Simulation summary

Li4MgZnSiGeO8 (Pm), under 6 GPa
functional: HSE06 hybrid DFT
calculated band gap: 6.0 eV

Ba2BiTaO6 (R-3), +2% (0001) biaxial strain
functional: PBE0@PBE
calculated band gap: 4.4 eV
experimental value: Ba2BiTaO6 (R-3): band gap = 3.2 eV (film, 40 nm, optical absorption)

Al3GaO6 (R3), +2% (0001) biaxial strain
functional: HSE06@PBE
calculated band gap: 6.1 eV
experimental value: Al3GaO6 (alloy, R-3c): band gap = 7.88 eV (film, XPS energy-loss onset)

Mg3ZnO4 (Cmmm)
functional: SCAN
calculated band gap: 3.9 eV

Ag5In3Sn4 (Pmm2)
functional: revPBE+D3(BJ)
calculated band gap: 0.0 eV

Ge3Si3N8 (P-6), +2.4% (0001) biaxial strain
functional: PBE0@PBE
calculated band gap: 4.6 eV

CaF2-type NiSi2, [001] axis strained uniaxially by -1%
functional: r2SCAN meta-GGA
calculated band gap: 0.0 eV

tetragonal SnP
functional: DFT-LDA
calculated band gap: 0.0 eV

Al8C3Si3 (C2/m)
functional: DFT (PBEsol)
calculated band gap: 0.0 eV

Fe7Pt8Ni (Cmmm)
functional: LDA (VWN)
calculated band gap: 0.0 eV

K3Mo2O7I (P63/mmc)
functional: RPBE
calculated band gap: 2.9 eV

Ba2ZrTiO6 (P4/mmm)
functional: RPBE
calculated band gap: 2.1 eV
experimental value: Ba2ZrTiO6 (alloy, Pm-3m): band gap = 3.3 eV (diffuse reflectance)

GaAs (P63mc), lattice parameters set to InAs values
functional: PBEsol0
calculated band gap: 0.5 eV
experimental value: unstrained GaAs (phase not stated): band gap = 1.42 eV (crystalline material)

Zr3CN (R3c), +2% biaxial strain in the (0001) plane
functional: DFT (PBEsol)
calculated band gap: 0.0 eV

W3MoSe8 (P-6m2)
functional: HSE06@PBE
calculated band gap: 1.2 eV

TaSbO5 (I4mm), under 10 GPa
functional: optB86b-vdW
calculated band gap: 2.0 eV